Task: estimate the PET-OMat-S (machine-learned potential) result for BaIn2Ga2 (space group I4/mmm) (at 2 GPa).
Answer: V/N 25.7 Å³/atom

Q: What does BEEF-vdW give for ordered ZrS0.5SeTe0.5 (space group Pm, monoclinic) (+2.4% [001] uniaxial strain)?
A: The V/N is 29.0 Å³/atom.

Q: What does r²SCAN give for WMoSi4 (space group P4/mmm)?
A: The V/N is 13.4 Å³/atom.

Task: estimate the PET-OMat-S (machine-learned potential) result for Pt3Ga (space group Fmmm).
Answer: V/N 15.5 Å³/atom
As measured, Pt3Ga (P4/mbm) has a volume of 14.76 Å³/atom (diffraction).

Q: What does GGA-PBEsol give for CaCoS2O8 (space group C2/m, monoclinic)?
A: The V/N is 12.2 Å³/atom.

Task: estimate the r²SCAN result for Cs2SCl4Br2 (space group I4/mmm, tetragonal).
Answer: V/N 31.9 Å³/atom

Q: What does GGA-PBEsol give for ordered CdS0.5Se0.5 (space group Pmm2, orthorhombic)?
A: The V/N is 26.4 Å³/atom.

Q: What does GGA-PBEsol give for full-Heusler MnFe2Si ((110) in-plane biaxial strain of +0.8%)?
A: The V/N is 10.6 Å³/atom.
In the lab, unstrained MnFe2Si (Fm-3m) shows a volume of 10.92 Å³/atom (diffraction).